Calculated properties

* WMoSe$_4$ in Pmmn, isolated sheet, 1 layer: PBE+D3(BJ) calculated smallest direct gap 1.525 eV [measured: bulk WMoSe4 (alloy, P63/mmc): smallest direct gap 1.56 eV (optical absorption at room temperature)]
* BeZn$_3$S$_3$Se in P3m1, (11-20) slab, 7.5 Å film: HSE03 calculated smallest direct gap 3.623 eV